Mn₃Ge (P6₃/mmc) by DFT (PBE) -> unit cell dimension a 5.169 Å, c 4.179 Å, ρ 8.157 g/cm³, average nearest-neighbor distance 2.520 Å, minimum first-shell coordination distance d_min of Ge 2.585 Å, maximum distance from Ge to its first-shell neighbors 2.597 Å [expt.: a = 5.36, c = 4.32 Å (hexagonal DO19)]
Bi₂Te₂Se (R3̄m) by PBE+D3(BJ) -> unit cell dimension a 4.298 Å, c 29.74 Å, ρ 7.874 g/cm³, average nearest-neighbor distance 3.058 Å, minimum first-shell coordination distance d_min of Te 3.051 Å, maximum distance from Te to its first-shell neighbors 3.051 Å [expt.: a = 4.281, c = 29.922 Å (powder X-ray diffraction), density = 8.08 g/cm³ (kawazulite, calculated from X-ray cell)]
Ga₄PAs₂Sb (R3m) by DFT (PBEsol) -> unit cell dimension a 4.045 Å, c 39.69 Å, ρ 5.151 g/cm³, average nearest-neighbor distance 2.440 Å, minimum first-shell coordination distance d_min of P 2.345 Å, maximum distance from P to its first-shell neighbors 2.438 Å
Zn5S3Se2 (Cm), +2% uniaxial strain along [001] by DFT (r2SCAN) -> unit cell dimension a 12.91 Å, b lattice parameter 3.871 Å, c 9.716 Å, ρ 4.597 g/cm³, average nearest-neighbor distance 2.365 Å, minimum first-shell coordination distance d_min of S 2.341 Å
AgFeO₂ (Cmcm), +1% uniaxial strain along [100] by DFT (PBE) -> unit cell dimension a 3.049 Å, b lattice parameter 5.366 Å, c 12.45 Å, ρ 6.380 g/cm³, average nearest-neighbor distance 2.049 Å, minimum first-shell coordination distance d_min of O 2.032 Å [expt.: unstrained AgFeO2 (delafossite, R-3m): density = 6.39 g/cm³ (single crystal, Berman balance in toluene)]
BaNiF₄ (Cmc2₁) by DFT (PBEsol) -> unit cell dimension a 4.136 Å, b lattice parameter 14.37 Å, c 5.760 Å, ρ 5.279 g/cm³, average nearest-neighbor distance 2.081 Å, minimum first-shell coordination distance d_min of Ba 2.601 Å [expt.: a = 4.14 Å (on the paper's own axes)]
FeTa2O6 (P42/mnm), spins ferromagnetic by DFT (r2SCAN) -> unit cell dimension a 4.773 Å, c 9.147 Å, ρ 8.186 g/cm³, average nearest-neighbor distance 1.994 Å [expt.: FeTa2O6 (tapiolite, P42/mnm): a = 4.745, c = 9.21 Å (single crystal, natural mineral), density = 7.9 g/cm³]
AuCu₂I₃ (P3m1), +2.4% uniaxial strain along [11-20] by DFT (PBEsol) -> unit cell dimension a 4.277 Å, c 21.43 Å, ρ 6.775 g/cm³, average nearest-neighbor distance 2.612 Å, minimum first-shell coordination distance d_min of I 2.580 Å, maximum distance from I to its first-shell neighbors 2.800 Å
PtCu₅ (C2/m), -0.5% uniaxial strain along [001] by DFT (r2SCAN) -> unit cell dimension a 10.80 Å, b lattice parameter 2.689 Å, c 5.204 Å, ρ 11.61 g/cm³, average nearest-neighbor distance 2.524 Å, minimum first-shell coordination distance d_min of Pt 2.601 Å
Ba2ZnMoO6 (Fm-3m), at 4 GPa by DFT (PBE) -> unit cell dimension a 8.113 Å, ρ 6.616 g/cm³, average nearest-neighbor distance 2.137 Å [expt.: Ba2ZnMoO6 (Fm-3m) at ambient pressure: a = 8.103 Å]
MgCd₃Cu₂O₆ (P3m1), -0.8% biaxial strain in the (0001) plane by DFT (r2SCAN) -> unit cell dimension a 3.534 Å, c 14.95 Å, ρ 6.002 g/cm³, average nearest-neighbor distance 2.049 Å, minimum first-shell coordination distance d_min of Cu 1.857 Å, maximum distance from Cu to its first-shell neighbors 2.174 Å
NbTi₃Si₄ (Pmmm), +1.5% biaxial strain in the (001) plane by DFT (PBEsol) -> unit cell dimension a 3.602 Å, b lattice parameter 4.377 Å, c 7.455 Å, ρ 4.929 g/cm³, average nearest-neighbor distance 2.583 Å, minimum first-shell coordination distance d_min of Nb 2.619 Å
B2NP (P-6m2) by rev-vdW-DF2 -> unit cell dimension a 2.920 Å, c 6.647 Å, ρ 2.254 g/cm³, average nearest-neighbor distance 1.686 Å
Ca₂FeSbO₆ (P2₁/m), +4.5% biaxial strain in the (100) plane by DFT (PBE) (remark: not the ground state) -> unit cell dimension a 5.308 Å, b lattice parameter 8.118 Å, c 5.922 Å, ρ 4.604 g/cm³, average nearest-neighbor distance 2.104 Å, minimum first-shell coordination distance d_min of Sb 1.996 Å
TaWC₂ (P4/mmm), +2.4% biaxial strain in the (001) plane by DFT (PBEsol) -> unit cell dimension a 3.185 Å, c 4.352 Å, ρ 14.62 g/cm³, average nearest-neighbor distance 2.176 Å, minimum first-shell coordination distance d_min of W 2.176 Å, maximum distance from W to its first-shell neighbors 2.252 Å
LaTiTaO₆ (Pna2₁), -0.75% biaxial strain in the (001) plane by DFT (PBE) -> unit cell dimension a 11.02 Å, b lattice parameter 5.434 Å, c 7.636 Å, ρ 6.738 g/cm³, average nearest-neighbor distance 1.982 Å, minimum first-shell coordination distance d_min of O 1.862 Å
HfTiW2Si4 (Pmm2) by DFT (r2SCAN) -> unit cell dimension a 3.021 Å, b lattice parameter 7.864 Å, c 5.231 Å, ρ 9.439 g/cm³, average nearest-neighbor distance 2.576 Å
δ′-Ti₂N (I4₁/amd) by DFT (PBEsol) -> unit cell dimension a 4.112 Å, c 8.780 Å, ρ 4.909 g/cm³, average nearest-neighbor distance 2.034 Å, minimum first-shell coordination distance d_min of N 2.034 Å, maximum distance from N to its first-shell neighbors 2.062 Å [expt.: a = 4.144, c = 8.787 Å (δ'); Ti2N (P42/mnm): density = 4.91 g/cm³ (X-ray density)]
BaSrV2S6 (P-6m2) by DFT (PBE) -> unit cell dimension a 6.651 Å, c 5.690 Å, ρ 3.955 g/cm³, average nearest-neighbor distance 2.565 Å
Cu₂NiTi₃S₈ (R3̄m), +0.8% biaxial strain in the (0001) plane by DFT (PBE) -> unit cell dimension a 7.048 Å, c 17.39 Å, ρ 3.902 g/cm³, average nearest-neighbor distance 2.319 Å, minimum first-shell coordination distance d_min of Ti 2.440 Å, maximum distance from Ti to its first-shell neighbors 2.458 Å
WGeSi (Amm2), +1% uniaxial strain along [010] by DFT (r2SCAN) -> unit cell dimension a 9.246 Å, b lattice parameter 4.671 Å, c 7.971 Å, ρ 10.98 g/cm³, average nearest-neighbor distance 2.612 Å, minimum first-shell coordination distance d_min of Ge 2.597 Å
BaMnPAs (I4/mmm), -1.6% biaxial strain in the (110) plane by DFT (PBEsol) -> unit cell dimension a 3.903 Å, c 22.72 Å, ρ 5.725 g/cm³, average nearest-neighbor distance 2.657 Å, minimum first-shell coordination distance d_min of Ba 3.261 Å, maximum distance from Ba to its first-shell neighbors 3.903 Å
Ag₅SbS₄ (Cmc2₁) by DFT (PBEsol) -> unit cell dimension a 7.689 Å, b lattice parameter 12.13 Å, c 8.560 Å, ρ 6.565 g/cm³, average nearest-neighbor distance 2.474 Å [expt.: a = 7.833, b = 12.458, c = 8.527 Å (single crystal, 293 K, single-crystal X-ray diffraction, on the paper's own axes), density = 6.3 g/cm³ (stephanite, single crystal, X-ray density, X-ray diffraction)]
HfPtSe4 (P2/m) by PBE+D3(BJ) -> unit cell dimension a 5.895 Å, b lattice parameter 3.739 Å, c 6.101 Å, ρ 8.520 g/cm³, average nearest-neighbor distance 2.574 Å, ∠(a, c) of the conventional cell 92.21 °